Computed values

formula	space group	experimental value	method	atomic volume [Å³ per atom]
Nb2Se	P4/nmm	Nb2Se (C2/m): volume = 18.51 Å³/atom (diffraction)	rev-vdW-DF2	18.9